When the (102) surface of Ni5B3 (I4/mcm) is calculated with the study of adsorption in HSE06+D4 (starting from r2SCAN's structures), the Cl* adsorption energy ΔE_ads (hybrid DFT, HSE06+D4) is -1.58 eV.
We ran r2SCAN meta-GGA on Fe5CoGa2 (Pbam) and found that its average volume per atom is 12 Å³ per atom.
When the neutral Se vacancy (V_Se) in Ge2Se3 (R-3m) (selenium-rich environment) is calculated with r2SCAN+rVV10, the energy of formation is 1.2 eV.
Experiment gives LaGaO3 (R-3c) a volume of 11.91 Å³/atom (diffraction). We ran HSE06 hybrid DFT on rhombohedral perovskite LaGaO3 and found that its average volume per atom is 12 Å³ per atom.
We ran r2SCAN+rVV10 on a (110)-oriented surface of Hf3Sn (Cmcm) and found that its surface energy σ is 1.8 J/m².
We ran HSE06 hybrid DFT on Cu2ZnSiTe4 (I-4) (NSP calculation) and found that its formation energy is -0.3 eV atom⁻¹.
We ran r2SCAN+rVV10 on LuCuTe2 (P3m1) and found that its formation energy is -1.0 eV atom⁻¹.
We ran HSE06 hybrid DFT on antifluorite K2Te and found that its calculated electronic band gap is 3.0 eV.
When rhodium dissolved at low concentration in RhCu47Sn16 (Cm) is calculated with r2SCAN meta-GGA, the dissolution energy of the dopant is -0.65 eV, the dopant solution enthalpy ΔH_sol at the solid solubility limit is 0.56 eV, the dopant relaxation volume is 1.6 Å^3 and the binding energy E_bind between a dopant atom and a vacancy is -0.04 eV.
We ran the study of a defect (r2SCAN, against HSE06's band edges, with one trapped carrier's self-interaction removed) on a K substitutional on Sm (K_Sm) in Sm2MgPdO6 (P2_1/c) and found that its defect formation energy E_f (E_F at midgap, most favorable chemical potentials) is 1.88 eV.
We ran r2SCAN meta-GGA on VNi4Ge (C2/m) and found that its elongation of the equilibrium crystal habit is 1.06, its Wulff shape flatness is 1.01, its average surface energy of the equilibrium crystal shape is 2.04 J/m², its formation energy at a particle size of 5 nm is -0.043 eV atom⁻¹ and its sphericity of the Wulff shape is 0.92.
When a (010)-oriented surface of SrCu4Si (Cmmm) (slab: large) is calculated with RPBE, the S adsorption energy (RPBE) is -1.77 eV.